Simulation summary

[DFT (PBEsol)] AuSn4 intermetallic (space group C2/c), As dopant on a Sn site, 1 in 24: lattice constant a = 6.494 Å, lattice parameter b = 11.68 Å, lattice parameter c = 6.491 Å, avg. dopant–NN distance (4 neighbors) = 2.840 Å, change in average atomic volume = -1.614 %
[DFT (r2SCAN)] tetragonal scheelite BiVO4 (space group I41/a): atomic volume = 12.7 Å³/atom; vs expt.: BiVO4 (Pbcn): volume 13.44 Å³/atom (diffraction)
[revPBE+D3(BJ)] SiPCl (space group P1), Br dopant on a Cl site, 1 in 10: calculated widest DOS gap near the Fermi level E_F = 0.702 eV, calculated ε(lowest unoccupied) − ε(highest occupied) = 0.702 eV
[DFT (PBEsol)] Rb2LiRhCl6 (rubidium lithium rhodium chloride) (space group P-3m1), (10-10) surface, 6.0 Å film: average nearest-neighbor distance = 2.538 Å, film thickness t from the outermost nuclear positions = 3.747 Å, minimum distance between any two atoms = 2.346 Å
[DFT (PBE)] wolframite InTaO4 (space group P2/c), neutral Ta interstitial, 24-atom cell: maximum host-atom displacement = 0.396 Å
[DFT (PBE)] GeSiO4 (space group I-4), neutral missing Ge atom, 30-atom cell, from the pure elements: E_form = 8.89 eV
[SevenNet-0 (machine-learned potential)] Mg3ZnF8 (magnesium zinc fluoride) (space group C2/m): bulk modulus B = 88 GPa
[rVV10] GeSb2SeTe3 (space group R3m), freestanding sheet, 1 layer: formation energy from the elements = -0.06 eV/atom
[SCAN] Sr2HfTiO6 (strontium hafnium titanium oxide) (space group I4/m) (remark: doubtful: it includes the strain energy of another functional's geometry): formation energy from the elements = -3.64 eV/atom
[PET-OMat-S (machine-learned potential)] MnGeCl6 (space group R3), freestanding sheet, 1 layer (remark: doubtful: it includes the strain energy of another functional's geometry): formation energy from the elements = -1.09 eV/atom
[DFT (PBEsol)] Sb2Te3 (space group Immm): atomic volume = 30.6 Å³/atom; vs expt.: Sb2Te3 (R-3m): volume 31.97 Å³/atom (302 K, diffraction)
[DFT (PBEsol)] antifluorite Be2B (space group Fm-3m), (111) surface, 10.6 Å film: work function = 4.57 eV
[DFT (PBEsol)] ilmenite-type MnGeO3, neutral H at an interstitial site, 40-atom cell: net spin magnetization integrated over the cell = 0.927 μB, largest local spin magnetic moment μ_spin = 4.391 μB
[PBE+D4] GaInO3 (space group R-3), (0001) surface, 4.7 Å film: electron affinity χ = 3.90 eV
[DFT (PBEsol)] K2Au3 intermetallic (space group Immm), (100) surface, 4.8 Å film: average nearest-neighbor distance = 2.993 Å, film thickness t from the outermost nuclear positions = 3.437 Å, minimum distance between any two atoms = 2.687 Å
[PET-MAD-S 1.6 (machine-learned potential)] Ta3NbC4 (tantalum niobium carbide) (space group Pmmm), neutral missing C atom (site 2 of 3), 32-atom cell, from the pure elements: E_form = 0.55 eV
[HSE06@PBE] Al3PAs2 (space group Cc), (010) surface, 11.9 Å film: E_vac − E_VBM = 5.85 eV
[MACE-MPA-0 (machine-learned potential)] GaAl3N4 (gallium aluminum nitride) (space group Pm), Mg dopant on an Al site (site 1 of 3), 1 in 12: energy of substitution = 1.77 eV
[DFT (PBEsol)] TaAlB4 (tantalum aluminum boride) (space group Pmmm): near-Fermi-level density of states (DOS, window half-width ≈ 0.4 eV) = 0.195 states/eV per atom
[LAK] ScPb2NbO6 (space group Amm2): calculated widest DOS gap near the Fermi level E_F = 3.152 eV, calculated ε(lowest unoccupied) − ε(highest occupied) = 3.152 eV; vs expt.: ScPb2NbO6 (alloy, Pm-3m): band gap 3.2 eV (optical absorption edge)
[DFT (PBEsol)] NbAg3TeS3 (space group R3m): atomic volume = 26.9 Å³/atom
[DFT (PBE)] CaCuF4 (calcium copper fluoride) (space group I4/mcm), neutral missing Cu atom, 24-atom cell: net spin magnetization integrated over the cell = 1 μB, largest local spin magnetic moment μ_spin = 0.415 μB
[rVV10] WReS3Te (space group P21/m), sheet, 1 layer: formation energy from the elements = -0.35 eV/atom
[DFT (r2SCAN)] In3GaN4 (indium gallium nitride) (space group R3m), (11-20) surface, 6.9 Å film (remark: doubtful: it includes the strain energy of another functional's geometry): surface energy γ = 1.45 J/m2